tetragonal HfZrSi<sub>2</sub>O<sub>8</sub> (space group No. 82), -2.4% biaxial strain in the (001) plane by GGA-PBEsol (remark: without LO-TO splitting) → highest-frequency Γ mode without LO–TO splitting 919 1/cm [experiment: unstrained HfZrSi2O8 (alloy, I41/amd): highest zone-centre phonon 1014 cm⁻¹ (Raman spectroscopy)]
BaAg2S2 (space group P-3m1) by r²SCAN (remark: without LO-TO splitting) → highest-frequency Γ mode without LO–TO splitting 255 1/cm
monoclinic LaSbO<sub>4</sub> (space group No. 15) by PET-OMat-S+D3(BJ) (machine-learned potential) (remark: doubtful; without LO-TO splitting) → highest-frequency Γ mode without LO–TO splitting 715 1/cm
rhombohedral BaSrBiSbO<sub>6</sub> (space group No. 146) by r²SCAN (remark: without LO-TO splitting) → highest-frequency Γ mode without LO–TO splitting 680 1/cm
ZrSiC2 (space group P63mc) by GGA-PBEsol (remark: without LO-TO splitting) → highest-frequency Γ mode without LO–TO splitting 823 1/cm
tetragonal LaRh<sub>2</sub>Si<sub>2</sub>N (space group No. 139), +4.5% biaxial strain in the (100) plane by HSE (remark: without LO-TO splitting) → highest-frequency Γ mode without LO–TO splitting 821 1/cm
orthorhombic TiGeSi<sub>2</sub>O<sub>8</sub> (space group No. 71), -1.6% biaxial strain in the (001) plane by r²SCAN (remark: without LO-TO splitting) → highest-frequency Γ mode without LO–TO splitting 935 1/cm
tetragonal Re<sub>2</sub>CoZn (space group No. 99) by r²SCAN (remark: without LO-TO splitting) → highest-frequency Γ mode without LO–TO splitting 231 1/cm
Ta7Mo (space group Cmmm) by SevenNet-l3i5 (machine-learned potential) (remark: without LO-TO splitting) → highest-frequency Γ mode without LO–TO splitting 175 1/cm
cubic Co<sub>7</sub>Ga (space group No. 225) by GGA-PBEsol (remark: without LO-TO splitting) → highest-frequency Γ mode without LO–TO splitting 298 1/cm
orthorhombic Ge<sub>4</sub>SSe<sub>2</sub>Te (space group No. 65) by PET-OMat-S (machine-learned potential) (remark: without LO-TO splitting) → highest-frequency Γ mode without LO–TO splitting 178 1/cm
trigonal PdAuIn<sub>2</sub> (space group No. 164), -1.5% biaxial strain in the (0001) plane by DFT-LDA (remark: without LO-TO splitting) → highest-frequency Γ mode without LO–TO splitting 197 1/cm
cubic Mg<sub>3</sub>SnO (space group No. 221) by MACE-MPA-0 (machine-learned potential) (remark: without LO-TO splitting) → highest-frequency Γ mode without LO–TO splitting 360 1/cm
monoclinic CsAuZrF<sub>6</sub> (space group No. 5), on the lattice of CsInZrF6 by r²SCAN (remark: without LO-TO splitting) → highest-frequency Γ mode without LO–TO splitting 572 1/cm
Sc2SbAs (space group R-3m) by DFT-LDA (remark: without LO-TO splitting) → highest-frequency Γ mode without LO–TO splitting 262 1/cm
BeCuInSe3 (space group Cm) by r²SCAN (remark: without LO-TO splitting) → highest-frequency Γ mode without LO–TO splitting 503 1/cm
cubic ordered Zr<sub>0.5</sub>Ti<sub>0.5</sub>V<sub>2</sub> (space group No. 216) by PET-OMat-S (machine-learned potential) (remark: without LO-TO splitting) → highest-frequency Γ mode without LO–TO splitting 279 1/cm
CsCuS (space group Cmcm) by PET-OMat-S (machine-learned potential) (remark: without LO-TO splitting) → highest-frequency Γ mode without LO–TO splitting 411 1/cm
rhombohedral VGaF<sub>6</sub> (space group No. 148), on the lattice of NiGaF6 by GGA-PBEsol (remark: without LO-TO splitting) → highest-frequency Γ mode without LO–TO splitting 633 1/cm
Ag2CdGeSeTe3 (space group Cm) by PET-MAD-S 1.6 (machine-learned potential) (remark: without LO-TO splitting) → highest-frequency Γ mode without LO–TO splitting 235 1/cm
hexagonal PtNi<sub>2</sub>Cu<sub>3</sub> (space group No. 187) by r²SCAN (remark: without LO-TO splitting) → highest-frequency Γ mode without LO–TO splitting 280 1/cm
GeSi5 (space group Imm2), -0.75% uniaxial strain along [010] by r²SCAN (remark: without LO-TO splitting) → highest-frequency Γ mode without LO–TO splitting 513 1/cm
trigonal Cd<sub>2</sub>HgS<sub>2</sub>Te (space group No. 156) by r²SCAN (remark: without LO-TO splitting) → highest-frequency Γ mode without LO–TO splitting 285 1/cm
orthorhombic AlGa<sub>2</sub>NAs<sub>2</sub> (space group No. 44), +2.25% uniaxial strain along [100], other dimensions held by GAM (remark: without LO-TO splitting) → highest-frequency Γ mode without LO–TO splitting 428 1/cm